DFT results

We ran DFT-PBEsol on La2NiO4 in Fmmm, #69 ((110) biaxial strain, ε = -1.2%) and found that its net magnetization is 0.00 μB/atom.
When FeGa in Pm-3m, #221 is calculated with DFT-PBEsol, the net magnetization is 0.34 μB/atom.
When CrTiCN in Pm is calculated with DFT-PBEsol, the net magnetization is 0.00 μB/atom.
We ran optB88-vdW on LaYFe2O6 in P4/mmm, #123 and found that its net magnetization is 0.54 μB/atom.
We ran r2SCAN+rVV10 on MnS in I-4m2, #119 and found that its net magnetization is 0.00 μB/atom.
Experiment gives PdFe (alloy, Fm-3m) a saturation moment per atom of 1.685 μB (magnetic induction). When L10 PdFe (ferromagnetic order) is calculated with DFT-PBE, the net magnetization is 1.61 μB/atom.
In experiments on FePt (L1_0, P4/mmm), the saturation moment per atom is 1.7 μB (approximate value, magnetometry). We ran DFT-PBEsol on FePt in R-3m, #166 (magnetic moments reversed on every other (11-20) plane) and found that its net magnetization is 0.00 μB/atom.
When RuCuHg2 in P4/mmm, #123 (constrained to the CoCuHg2 lattice) is calculated with BLYP, the net magnetization is 0.15 μB/atom.
We ran revPBE on FeCo2NiB4 in Pm (-4.5% biaxial strain in the (100) plane, other dimensions held) and found that its net magnetization is 0.02 μB/atom.
When TiTa3O8 in P2/m, #10 is calculated with DFT-PBE, the net magnetization is 0.07 μB/atom.
We ran DFT-PBEsol on Cu2FeSnSe4 in Fmm2, #42 ((100) biaxial strain, ε = -1.6%) and found that its net magnetization is 0.00 μB/atom.
When ZrTi2Cr2N5 in R3m, #160 is calculated with DFT-PBEsol, the net magnetization is 0.43 μB/atom.